Compound  Symmetry  Case  Functional  Remark  Result  observed
MnCd3Se4  R3m  -  AM05  not the ground state  largest local magnetic moment (spin contribution) 4.300 Bohr magnetons  -
calcite-type NaNO3  -  -  r²SCAN  without LO-TO splitting  ω_max(Γ) 1410 1/cm  NaNO3 (R-3c): highest zone-centre phonon 1384 cm⁻¹ (powder, film, micro-Raman)
HfZrCo2Cd  C2  -  r²SCAN  -  cell volume per atom 16.6 Å^3/atom  -
Cu3Rh2  I4/mmm  at 16 GPa  PBEsol  -  cell volume per atom 11.6 Å^3/atom  -
Co4NbSc  F-43m  +2% biaxial strain in the (110) plane  r²SCAN  -  average DOS within approximately ±0.2 eV of the Fermi level 1.280 states/eV per atom; E(ε) − E(0) 11.53 meV atom⁻¹; avg. in-plane stress (+ = tension) 6.966 GPa  -
AlInSbBi  Pmm2  -1.6% biaxial strain in the (010) plane  HSE06  -  computed energy gap 0.24 eV  -
Mg2Zn3S5  Imm2  -  HSE06  -  computed energy gap 3.70 eV  -
Al2ZnW  I-4m2  at 10 GPa  PBEsol  -  cell volume per atom 13.6 Å^3/atom  -